Calculated properties

Ba3ScAl2O9 in P-3m1
functional: r²SCAN
average volume per atom: 12.8 Å³ per atom

A15 Nb3Pt in No. 223, under biaxial strain of -2% in the (110) plane
functional: HSE
average volume per atom: 16.7 Å³ per atom
expt.: unstrained Nb3Pt (Pm-3n): volume 16.96 Å³/atom (diffraction)

BaSrRhPb in No. 160
functional: GGA-PBEsol
average volume per atom: 38.7 Å³ per atom

Ni3AgSn2Sb in No. 8, under biaxial strain of +1.5% in the (100) plane
functional: MACE-MPA-0 (machine-learned potential)
average volume per atom: 18.0 Å³ per atom

MgGa2Se3Te in No. 5
functional: PET-OMat-S (machine-learned potential)
average volume per atom: 28.1 Å³ per atom

SrCu2O2 in I41/amd, +1% biaxial strain in the (100) plane
functional: MACE-MPA-0 (machine-learned potential)
average volume per atom: 15.2 Å³ per atom

half-Heusler TiPtGe, under biaxial strain of +1.2% in the (110) plane
functional: MS2
average volume per atom: 17.6 Å³ per atom

Ag12Bi3Sn in P4/mmm
functional: r²SCAN
average volume per atom: 20.0 Å³ per atom

WRuCu in No. 107
functional: r²SCAN
average volume per atom: 13.8 Å³ per atom

Cd5MgSe4Te2 in No. 156, uniaxial strain ε = -0.8% along [11-20]
functional: GGA-PBEsol
average volume per atom: 29.7 Å³ per atom

PdAuSi4 in No. 123
functional: GGA-PBEsol
average volume per atom: 16.9 Å³ per atom

CdO in Fm-3m, -1% biaxial strain in the (001) plane
functional: GGA-PBEsol
average volume per atom: 12.7 Å³ per atom
expt.: unstrained CdO (Fm-3m): volume 12.95 Å³/atom (diffraction)

CdAl2O4 in P21/m
functional: HSE
average volume per atom: 10.2 Å³ per atom

2H-niobium diselenide in No. 194, uniaxial strain ε = +4.5% along [1-100]
functional: r2SCAN+D3(BJ)
average volume per atom: 22.8 Å³ per atom
expt.: unstrained NbSe2 (P63/mmc): volume 21.44 Å³/atom (diffraction)

HfWSiGe in No. 11
functional: r²SCAN
average volume per atom: 16.2 Å³ per atom

YZrNO2 in No. 24, pressurized to 8 GPa
functional: r²SCAN
average volume per atom: 12.8 Å³ per atom

Ti2Au2AlTl in No. 115
functional: PET-OMat-S (machine-learned potential)
average volume per atom: 20.4 Å³ per atom

KTaN2 in Fd-3m
functional: GGA-PBEsol
average volume per atom: 21.5 Å³ per atom

NdCuSn3 in No. 107
functional: GGA-PBEsol
remark: not the ground state
average volume per atom: 24.1 Å³ per atom

BClBrI in No. 11, under biaxial strain of +0.5% in the (010) plane
functional: r2SCAN+D3(BJ)
average volume per atom: 32.8 Å³ per atom

Ba4N2S in No. 227
functional: HSE
average volume per atom: 31.1 Å³ per atom

Pd2S3 in No. 166
functional: rVV10
average volume per atom: 17.6 Å³ per atom

LaMn2SiN in No. 63, uniaxial strain ε = +0.75% along [100]
functional: GGA-PBEsol
average volume per atom: 14.4 Å³ per atom

CoPtPdNi5 in No. 123, uniaxial strain ε = +1% along [110]
functional: SevenNet-l3i5 (machine-learned potential)
average volume per atom: 12.2 Å³ per atom

Ru4Ag2CuNi5 in No. 8, Cm ordering, 33% unlike pairs
functional: GGA-PBEsol
average volume per atom: 12.7 Å³ per atom

SrHfP2O8 in P-3m1
functional: HSE
average volume per atom: 14.0 Å³ per atom

MgZn3STe3 in No. 160
functional: LDA
average volume per atom: 26.6 Å³ per atom

BaSb3 in No. 14
functional: r²SCAN
average volume per atom: 37.4 Å³ per atom

SbF3 (antimony trifluoride) in No. 40
functional: HSE06+D3
remark: doubtful: two programs disagree under rev-vdW-DF2
average volume per atom: 16.5 Å³ per atom
expt.: volume 16.76 Å³/atom (diffraction)

Sc8ZrN6 in No. 148, pressurized to 4.5 GPa
functional: MACE-MPA-0 (machine-learned potential)
average volume per atom: 13.8 Å³ per atom

Ag2PdHg2Cl8 in No. 12
functional: r2SCAN+rVV10
average volume per atom: 25.0 Å³ per atom

V2PdAg in No. 123
functional: r²SCAN
average volume per atom: 14.4 Å³ per atom